Calculated properties

Formula & Symmetry & Method & Mean atomic volume [Å3/atom] & observed \\
\hline
orthorhombic Mg3 N2 & Amm2 & r2SCAN meta-GGA & 14.2 & - \\
orthorhombic Ga1 La2 Pd1 & Pmma & r2SCAN meta-GGA & 26.8 & - \\
monoclinic Si3 Te1 Ti5 & P21/c & r2SCAN meta-GGA & 16.3 & - \\
orthorhombic N2 Te1 Zr2 & Pnma & r2SCAN+rVV10 & 16.3 & - \\
SrB7C2N4H3 & P1 & HSE06 hybrid DFT & 10.8 & - \\
cubic Al1 Cs1 O2 & Fd-3m & r2SCAN meta-GGA & 16.8 & volume 16.60 Å³/atom (diffraction) \\
spinel MgGa2O4 & Fd-3m & r2SCAN meta-GGA & 10.4 & - \\
InHf2N3 & P-3m1 & r2SCAN meta-GGA & 14.1 & - \\
orthorhombic Cu1 H5 La1 Na1 & Ama2 & r2SCAN+rVV10 & 12.1 & - \\
monoclinic Al12 Cd1 O24 Sn5 & Pm & r2SCANh & 14.3 & - \\
monoclinic Co4 Cr2 O16 Sc3 V3 & P21 & r2SCAN meta-GGA & 10.9 & - \\
monoclinic K1 Li1 O1 & C2/m & HSE06 hybrid DFT & 15.9 & - \\
orthorhombic Fe3 Ni1 P3 & Pnma & r2SCAN meta-GGA & 11.7 & - \\
triclinic Cr1 O17 V2 W3 & P1 & r2SCAN+rVV10 & 12.7 & - \\
KAcO2 & R-3m & r2SCAN meta-GGA & 20.2 & - \\
AgHg2BSe4 & I-4 & r2SCAN+rVV10 & 23.7 & - \\
monoclinic Ge3 Si1 Sn1 & Cm & r2SCANh & 24.6 & - \\
hexagonal In5 Ir1 Sm3 & P-62m & DFT (PBEsol) & 24.1 & - \\
KY4In2N3 & R-3m & DFT (PBEsol) & 20.2 & - \\
cubic Hf1 N4 Zr3 & Pm-3m & r2SCAN meta-GGA & 11.9 & - \\
cubic Ag3 Ge2 P6 Si3 & I-43m & r2SCAN meta-GGA & 19.0 & - \\
orthorhombic As1 K3 Se3 W1 & Pnma & r2SCAN meta-GGA & 32.3 & - \\
monoclinic Hf1 Te3 & P21/m & vdW-DF-cx & 28.0 & - \\
pseudobrookite Fe2TiO5 & - & r2SCAN+U & 11.5 & volume 11.32 Å³/atom (diffraction) \\